Within r2SCAN+rVV10, Si<sub>7</sub>Se<sub>4</sub>S<sub>10</sub> in Ibam is found to have a computed band gap of 2.45 eV.
Within r²SCAN, Co<sub>2</sub>NiPt<sub>4</sub>Cu<sub>2</sub> in P-3m1 is found to have a compression modulus of 217 GPa.
Within r²SCAN, NiCu<sub>2</sub>In<sub>6</sub> in P-3m1 is found to have a ρ<sub>calc</sub> of 7.95 g/cc, an energy above the convex hull of competing phases of -3 meV atom⁻¹, a cohesive energy of 3.10 eV/atom and a total DOS at the Fermi energy of 0.32 per eV per atom.
Within r²SCAN, TaO(AsO<sub>4</sub>) in P4<sub>1</sub>2<sub>1</sub>2 is found to have a ΔH<sub>f</sub> of -2.21 eV/atom.
Within r2SCAN+D4, HTeO<sub>3</sub> in Pna2<sub>1</sub> is found to have a V/N of 11.5 Å3/atom.
ZrSn<sub>2</sub>N<sub>4</sub> in P4<sub>1</sub>22 was studied in r2SCAN+rVV10, where its magnetic moment per atom equals 0.00 μB per atom.
Within r²SCAN, SrCa(CO<sub>3</sub>)<sub>2</sub> in R-3 is found to have a V/N of 13.2 Å3/atom. Measurements on SrCa(CO3)2 (Pmc21) find a volume of 12.24 Å³/atom (diffraction).
KMnS<sub>2</sub> in P-1 was studied in HSE, where its computed smallest valence-to-conduction band separation at the same k-point equals 1.95 eV.
Fe<sub>7</sub>Pd<sub>3</sub> in P4/nmm was studied in r²SCAN, where its ΔH<sub>f</sub> equals -0.08 eV/atom.
V2O5 in Imm2 was studied in r2SCAN+U, where its ΔH<sub>f</sub> equals -2.29 eV/atom. As measured, V2O5 (Pmmn) has a formation enthalpy of -373 kcal/mol (298 K).
RuTaO<sub>5</sub> in P2/c was studied in r²SCAN, where its ΔH<sub>f</sub> equals -2.04 eV/atom.
Within the study of a defect (r2SCAN, against HSE06's band edges), an interstitial Cu atom in MgZr<sub>4</sub>O<sub>9</sub> in C2/m is found to have a formation energy of the defect with the Fermi level at mid-gap, under growth conditions that favour it of 1.39 eV and a formation energy of interstitial Cu at mid-gap, referenced to elemental Cu of 1.39 eV.